Computed values

TiMoGe2Si2 (space group Amm2)
functional: hybrid DFT (HSE06)
softest optical mode frequency at q = 0 (negative if unstable): 140.2 cm⁻¹

NaCd2InSeS3 (space group Cm)
functional: DFT-PBEsol
hole eff. mass (directional harmonic avg.): 0.401 m₀
arithmetic mean of the Voigt and Reuss shear moduli: 12.53 GPa
VRH Young's modulus: 34.44 GPa
maximum phonon frequency at Γ (simulation cell): 307.3 cm⁻¹
mixing enthalpy with respect to I-42m NaCd2InS4 and I-42m NaCd2InSe4: 1.487 meV per atom
polycrystalline Poisson's ratio ν (Hill average): 0.374

Zr2Nb2VN5 (space group P3m1), same cell size and shape as Ta2Nb2VN5
functional: hybrid DFT (HSE06)
computed VBM–CBM gap: 0.00 eV

HfSe2 (space group R-3m)
functional: sX-LDA
computed Eg^dir: 1.756 eV
lab value: HfSe2 (1T, P-3m1): smallest direct gap 2.02 eV (reflectivity)

Si (space group Ia-3), at 8 GPa
functional: DFT-PBEsol
remark: without LO-TO splitting
maximum zone-center phonon frequency (no LO-TO splitting): 526 cm⁻¹
lab value: Si (Fd-3m) at ambient pressure: highest zone-centre phonon 520 cm⁻¹ (Raman scattering)

Cd2ZnS2Te (space group I-4m2)
functional: DFT (r2SCAN)
softest optical mode frequency at q = 0 (negative if unstable): 37.35 cm⁻¹

RuSi (space group P4/nmm), same cell size and shape as PtSi
functional: PBEsol+DMFT
largest long-lived d-shell local moment in the paramagnetic state: 0.313 Bohr magnetons
largest unscreened (instantaneous) d-shell local moment: 1.490 Bohr magnetons
quasiparticle mass enhancement factor m*/mb: 1.471

Na2BaSiS4 (space group I-42m)
functional: vdW-DF-C09
electron band mass: 0.48 m₀

MgAgInTe3 (space group Cm)
functional: optPBE-vdW
θD from elastic constants: 156.1 K

Sr2CuAgF8 (space group Fmmm)
functional: DFT (r2SCAN)
maximum phonon frequency at Γ (simulation cell): 474.7 cm⁻¹

SrSnO2 (space group Pmmn)
functional: DFT-PBEsol
remark: without LO-TO splitting
maximum zone-center phonon frequency (no LO-TO splitting): 666 cm⁻¹

TiTaMoAl (space group Pmmm)
functional: DFT (r2SCAN)
density: 8.992 g/cm3
⟨dNN⟩: 2.731 Å
unit-cell parameter a: 3.514 Å
b: 4.181 Å
c lattice constant: 4.421 Å
Mo-site bond length averaged over the 14 nearest neighbours: 2.958 Å

CdHg3Zn2Se6 (space group P3m1)
functional: DFT-PBEsol
enthalpy of formation: -0.39 eV atom⁻¹

Sr2PbO4-type Cd2SnO4, +1.5% [001] uniaxial strain
functional: hybrid DFT (HSE06)
computed Eg^dir: 2.095 eV

Mo3S4SeTe (space group Cm)
functional: r²SCAN+D3(BJ)
mean atomic volume: 19.7 Å³/atom

Hg2GeTe4 (space group I-42m)
functional: MACE-MPA-0 (machine-learned potential)
softest optical mode frequency at q = 0 (negative if unstable): 34.86 cm⁻¹

CoNiHg2 (space group P4/mmm)
functional: hybrid DFT (HSE06)
electronic density of states near the Fermi level (within about 0.4 eV): 0.304 states/eV per atom
spin polarization ratio near the Fermi energy: 3.87 %
maximum local spin moment: 2.042 Bohr magnetons

YInP2O8 (space group I-4m2)
functional: DFT (LDA)
hole eff. mass (directional harmonic avg.): 2.586 m₀
arithmetic mean of the Voigt and Reuss shear moduli: 66.26 GPa
VRH Young's modulus: 175.2 GPa
maximum phonon frequency at Γ (simulation cell): 1080 cm⁻¹
polycrystalline Poisson's ratio ν (Hill average): 0.322
polycrystalline longitudinal sound velocity: 7.181 km s⁻¹

Cu2SiS2Te (space group Imm2)
functional: hybrid DFT (HSE06)
mean atomic volume: 20.5 Å³/atom

CdIn4Sb4S (space group R3m)
functional: DFT (r2SCAN)
remark: without LO-TO splitting
maximum zone-center phonon frequency (no LO-TO splitting): 293 cm⁻¹

KZn2BS3Cl2 (space group R32)
functional: DFT (r2SCAN)
hole eff. mass (directional harmonic avg.): 1.038 m₀

KLi2Sb (space group Fm-3m)
functional: PET-OMat-S (machine-learned potential)
softest optical mode frequency at q = 0 (negative if unstable): 115.8 cm⁻¹

Er3InO (space group Pm-3m)
functional: WC
net magnetization: 1.43 μB/atom

Ti2ZrVGe2 (space group P-4m2)
functional: hybrid DFT (HSE06)
mean atomic volume: 16.7 Å³/atom

Au6Ag (space group P4/mmm)
functional: hybrid DFT (HSE06)
bulk modulus K: 120 GPa

ordered Mg0.25Cd0.75S0.25Se0.75 (space group R3m), ε_biax = +1% in the (0001) plane
functional: hybrid DFT (HSE06)
computed Eg^dir: 1.843 eV
strain energy per atom: 1.549 meV per atom
average in-plane stress (tensile positive): 0.898 GPa

RbO2Cl (space group Cmcm), ε_biax = -0.5% in the (001) plane
functional: DFT (r2SCAN)
low-frequency dielectric constant: 5.5

In3GaTeSeS2 (space group Pm)
functional: DFT (r2SCAN)
mean atomic volume: 27.0 Å³/atom

hexagonal FeGe
functional: vdW-DF-cx
mean atomic volume: 14.2 Å³/atom
lab value: FeGe (P213): volume 12.89 Å³/atom (diffraction)

Ca2MgAsSb (space group Cmc21)
functional: DFT (r2SCAN)
softest optical mode frequency at q = 0 (negative if unstable): 65.45 cm⁻¹
average electronic part of the relative permittivity: 8.378
polarization-averaged long-wavelength refractive index: 2.894

PdSe2 (space group P21/c)
functional: WC
remark: doubtful: the cell's symmetry or starting geometry may have kept it from a lower structure
softest optical mode frequency at q = 0 (negative if unstable): 51.23 cm⁻¹

ordered Cd0.75Mg0.25Se0.25Te0.75 (space group R3m)
functional: r²SCAN0
computed VBM–CBM gap: 2.27 eV